Simulation summary

1. ScZnAlO₄ (R3m): PBEsol calculated band gap 3.2 eV
2. TiNbGa2 (Pmmm), -1.5% biaxial strain in the (001) plane: SCAN calculated band gap 0.0 eV
3. GaB₃P₄ (P4̄3m): GFN1-xTB (tight binding) GH 78.27 GPa, polycrystalline Young's modulus (Hill) 193.9 GPa, C11 209.3 GPa, C12 80.86 GPa, C44 89.33 GPa, Voigt-Reuss-Hill Poisson ratio ν_VRH 0.239
4. Suzuki phase Li₆MgF₈, +2% biaxial strain in the (110) plane, other dimensions held: PBEsol+D3 electron band mass 0.71 m₀
5. GeC, 2D sheet, -0.8% uniaxial strain along a shortest lattice vector: GFN1-xTB (tight binding) lowest optical phonon frequency at Γ (imaginary shown as negative) 217.5 cm^-1
6. TaMo₂CrN₄ (P6̄m2): MACE-MPA-0 (machine-learned potential) (remark: without LO-TO splitting) highest-frequency Γ mode without LO–TO splitting 553 cm^-1
7. KScPb₂O₆ (Amm2): SevenNet-l3i5 (machine-learned potential) (remark: without LO-TO splitting) highest-frequency Γ mode without LO–TO splitting 589 cm^-1
8. ZnCdHgSe₃ (P3m1): PET-OMat-S (machine-learned potential) B0 46 GPa
9. SnSi₇C₈ (R3m): PBE calculated Eg^dir 2.389 eV
10. ZrMoC₂ (P4/mmm), +1.5% biaxial strain in the (001) plane, other dimensions held: r2SCAN (remark: doubtful) elastic strain energy 10.72 meV atom⁻¹
11. PtTi (Pm-3m), on the lattice of NiTi: RPBE DOS near EF (about ±0.2 eV) 1.252 states/eV per atom, Fermi-surface average of vF 4.507 10⁵ m/s
12. Ba₂N (R3̄m): LDA mean atomic volume 31 A^3/atom [experimental value: volume 35.03 Å³/atom (293 K, diffraction)]